First-principles data

| crystal | space group | case | functional | remark | result | experiment |
|---|---|---|---|---|---|---|
| HfGeSi<sub>2</sub>O<sub>8</sub> | P222<sub>1</sub>, no. 17 | - | LAK | doubtful: it includes the strain energy of another functional's geometry | formation energy from the elements -2.73 eV atom⁻¹ | - |
| NaMnO<sub>2</sub> | P-1, no. 2 | under biaxial strain of -1% in the (001) plane | MACE-MPA-0+D3(BJ) (machine-learned potential) | - | cell volume per atom 11.0 Å³/atom | unstrained NaMnO2 (C2/m): volume 10.70 Å³/atom (diffraction) |
| GeC3O8 | C2 | - | DFT (r2SCAN) | - | conduction-band effective mass 0.87 m_0 | - |
| In<sub>2</sub>Te<sub>3</sub> | - | atomically thin sheet | DFT (PBE) | doubtful | density of states within about 0.2 eV of the Fermi energy 0.385 states/eV per atom | - |
| MgZnO2 | P4/mmm | +2% uniaxial strain along [100] | DFT-LDA | doubtful | harmonic mean of the directional hole effective masses 0.729 m_0 | - |
| ordered In<sub>0.8</sub>Al<sub>0.2</sub>Sb | Imm2, no. 44 | strained +1.12% in shear between [100] and [001] | DFT (PBEsol) | - | strain energy 0.343 meV per atom; shearing stress (τ) 0.301 GPa | - |
| HfCd<sub>2</sub> | Fd-3m, no. 227 | - | PET-OMat-S (machine-learned potential) | - | cell volume per atom 21.3 Å³/atom | - |
| GeSb2S2Te2 | R3m | - | rev-vdW-DF2 | - | formation energy from the elements -0.03 eV atom⁻¹ | - |
| ScAlBN<sub>3</sub> | P3m1, no. 156 | - | DFT (PBE) | - | cell volume per atom 10.4 Å³/atom | - |
| Fe<sub>5</sub>Co<sub>4</sub>Pt<sub>2</sub>Ni<sub>3</sub> | P4mm, no. 99 | - | EAM (force field) | - | min. optical phonon freq. at Γ (imag. as negative) 51.58 1/cm | - |
| NbPtSe<sub>2</sub>Te<sub>2</sub> | P2/m, no. 10 | - | rSCAN | - | theoretical energy gap 0.00 eV | - |
| RuCo<sub>2</sub>NiSi<sub>8</sub> | P2/m, no. 10 | - | DFT (r2SCAN) | - | density of states within about 0.4 eV of the Fermi energy 0.323 states/eV per atom | - |